PBE0@PBE run on smithsonite (zinc(II) carbonate) [R-3c, #167], O_i^{×} defect, 40-atom cell finished: calculated widest gap near the Fermi level = 6.475 eV, calculated gap between filled and empty levels = 6.475 eV
GGA-PBEsol run on Ti2MoWFe8 [P3m1] (remark: doubtful) finished: formation energy = -0.20 eV/atom
GGA-PBEsol run on GeSi2N4 [P21/m], (010) surface, 7.4 Å film finished: ionization energy = 5.83 eV
GGA-PBE run on MgSiO3 (magnesium metasilicate) [R3c, #161] finished: lowest optical phonon at the zone centre (negative if imaginary) = 269.6 cm⁻¹, mean electronic relative permittivity = 3.384, long-wavelength refractive index (mean over directions) = 1.840, birefringence (extraordinary less ordinary index) = 0.011; vs experiment: MgSiO3 (Pbca): electronic permittivity 2.76 (along a, 60 K, polarised infrared reflectance); MgSiO3 (enstatite (orthorhombic)): refractive index 1.65 (at 589 nm, single value); MgSiO3 (enstatite, Pbca): size of the birefringence 0.009 (single crystal, at 589 nm, natural gem mineral)
GGA-PBEsol run on Li4Mg [C2/m, #12], (100) facet, 20.5 Å film finished: density of states within about 0.2 eV of the Fermi level = 0.539 states/eV per atom
GGA-PBEsol run on rhombohedral barium metatitanate [R3m, #160], Fe_Ti defect, 1 in 7 finished: substitution energy = 6.60 eV
HSE run on SiC [P3m1], P substituting for Si (site 4 of 5), 5% P finished: calculated widest gap near the Fermi level = 2.321 eV, calculated gap between filled and empty levels = 0.000 eV; vs experiment: undoped SiC (6H, P63mc): band gap 2.86 eV (298 K, indirect)
GGA-PBEsol run on Heusler FeCo2Ge [Fm-3m], neutral Co-on-Ge antisite, 32-atom cell, from the pure elements finished: formation energy = 0.56 eV
GGA-PBEsol run on ordered W0.6Mo0.4 [Fmmm, #69], (010) facet, 9.0 Å film finished: density of states within about 0.2 eV of the Fermi level = 0.856 states/eV per atom
GGA-PBE run on CoFe [P2_1/m, #11], (010) facet, 12.0 Å film finished: surface energy = 2.32 J/m2
PET-MAD-S 1.6 (machine-learned potential) run on NbSe3Ta [P2_1/m, #11] finished: formation energy = -0.94 eV/atom
rev-vdW-DF2 run on GeSi4W3Zr [Cm, #8] finished: volume = 15.2 Å³/atom
revPBE run on ZrPtSi2 [Pmc21] finished: density of states within about 0.2 eV of the Fermi level = 0.501 states/eV per atom
HSE06@PBE run on NaSbSSe [R3m], (11-20) surface, 8.1 Å film finished: calculated band gap = 2.06 eV
r²SCAN run on Hf2IPSi2 [P4mm, #99], V_I^{×} defect, 24-atom cell finished: density of states within about 0.4 eV of the Fermi level = 0.332 states/eV per atom
GGA-PBEsol run on CoPdSi2 [P21], (001) surface, 13.8 Å film finished: work function = 4.91 eV
HSE06@PBE run on Li3As (trilithium arsenide) [P6/mmm, #191], (11-20) facet, 4.5 Å film finished: calculated smallest direct gap = 1.921 eV
GGA-PBEsol run on ordered Sn0.5Ge0.5S0.25Se0.75 [Pm, #6], As_Se defect (site 1 of 3), 16.7% As finished: calculated gap between filled and empty levels = 0.000 eV
GGA-PBE run on CoNiSi [Pnma, #62], (001) facet, 10.5 Å film finished: surface energy = 2.25 J/m2
DFT-LDA run on AsBeGeP [R3m, #160], (11-20) facet, 7.5 Å film finished: electron affinity = 4.90 eV
GGA-PBEsol run on SSeW, W_S^{×} defect in a sheet, 36-atom cell, from the pure elements finished: formation energy = 7.16 eV
r²SCAN run on ordered Ga0.5Al0.5P0.5As0.5 [Pmm2, #25], V_Ga^{×} defect, 32-atom cell finished: mean outward shift of the defect site's first shell of neighbours = -0.064 Å, largest shift of a host atom = 0.172 Å
GGA-PBE run on CuGaSSe [Cc, #9], V_S^{×} defect, under +0.75% of biaxial strain in the (001) plane ({001} on the underlying tetragonal axes), 32-atom cell, from the pure elements finished: formation energy = 2.53 eV
r²SCAN run on hexagonal WO3 [P6/mmm], neutral W vacancy, 24-atom cell finished: mean outward shift of the defect site's first shell of neighbours = -0.212 Å, largest shift of a host atom = 0.670 Å